Calculated properties

With r²SCAN, we obtain for AlTi₃SiN₆ in #11 a formation enthalpy of -1.6 eV/atom.
Calculations on Mg3Pd2Te7 in P-3m1 with r2SCAN+rVV10 yield a formation enthalpy of -0.6 eV/atom.
With r²SCAN, we obtain for Mn2Rh2Sb in P-3m1 a formation enthalpy of -0.3 eV/atom.
With r2SCAN+U, we obtain for Ti₅GeO₁₂ in #119 a formation enthalpy of -3.0 eV/atom.
Calculations on NaLi₂Sc₅Co₄ in #123 with r²SCAN yield a formation enthalpy of -0.2 eV/atom.
Calculations on ordered W₀.₈₇₅Mo₀.₁₂₅Se₂ in #187 with r2SCAN+rVV10 yield a formation enthalpy of -0.6 eV/atom.
Calculations on Ca7Cu8NiO16 in Amm2 with r2SCAN+U yield a formation enthalpy of -1.9 eV/atom.
Calculations on Tl₂Ba₃Mo₃Re₂O₂₀ in #88 with r²SCAN yield a formation enthalpy of -2.3 eV/atom.
Calculations on ordered Mg₀.₇₅Cd₀.₂₅Se in #31 with HSE06+D3 yield a formation enthalpy of -1.2 eV/atom.
Calculations on CaB₅C₂N₂H₃ in #36 with r²SCAN yield a formation enthalpy of -0.6 eV/atom.
Calculations on SrCdB₈O₁₄ in #31 with r²SCAN yield a formation enthalpy of -2.6 eV/atom.
With r²SCAN, we obtain for NaY2ScAl2Hf2O12 in I-42d a formation enthalpy of -3.5 eV/atom.
With HSE06+D3, we obtain for N2H8ThW6S20Br8Cl6 in P-1 a formation enthalpy of -0.6 eV/atom.
Calculations on Cs2Au3Sb3 in C2 with r2SCAN+rVV10 yield a formation enthalpy of -0.3 eV/atom.
Calculations on monoclinic ZnSiO₃ pyroxene with r²SCAN yield a formation enthalpy of -2.5 eV/atom. When it is measured, the formation enthalpy is -1262 kJ/mol (monoclinic, 298 K).
With r²SCAN, we obtain for Ba₈SnO₆ in #63 a formation enthalpy of -2.3 eV/atom.
Calculations on LaO(NO₃) in #54 with r²SCAN yield a formation enthalpy of -1.8 eV/atom.
Calculations on MnFe₅Si₄ in #63 with r²SCAN yield a formation enthalpy of -0.2 eV/atom.
With r²SCAN, we obtain for SrCu2SiSe4 in I-42m a formation enthalpy of -0.8 eV/atom.
Calculations on CaPt₈Cu₁₈Ag₄Zn in #123 with r²SCAN yield a formation enthalpy of -0.1 eV/atom.
With HSE06, we obtain for Sc₂Al₄O₉ in #165 a formation enthalpy of -3.3 eV/atom.
With r²SCAN, we obtain for Cs₂MgHg₂Te₄ in #72 a formation enthalpy of -0.8 eV/atom.
Calculations on Sc₃Zr₆Hg₄B₁₆ in #156 with r²SCAN yield a formation enthalpy of -0.9 eV/atom.
Calculations on Cs₂Mg₂RhSb₃O₁₂ in #81 with r²SCAN yield a formation enthalpy of -1.9 eV/atom.
With r²SCAN, we obtain for Sc₄HC₂SbO in #186 a formation enthalpy of -1.3 eV/atom.
Calculations on Ti2TaAu2B4 in P21/m with r²SCAN yield a formation enthalpy of -0.8 eV/atom.
Calculations on HfZr₄Ti₂TcSe₁₆ in #12 with r2SCAN+rVV10 yield a formation enthalpy of -1.3 eV/atom.
Calculations on Ti₅Ir₄ in #164 with r²SCAN yield a formation enthalpy of -0.8 eV/atom.
With r²SCAN, we obtain for PuBN₂ in #167 a formation enthalpy of -1.4 eV/atom.
Calculations on Bi₈Ge₆O₂₃(O₂) in #1 with HSEsol yield a formation enthalpy of -1.5 eV/atom.
With r2SCAN+U, we obtain for CuMn₂CrO₆ in #12 a formation enthalpy of -1.7 eV/atom.
Calculations on In₂O₃ in #12 with HSE06 yield a formation enthalpy of -1.5 eV/atom. Measurements on In2O3 (Ia-3) find a formation enthalpy of -925.8 kJ/mol (298 K, Kubaschewski thermochemical tables).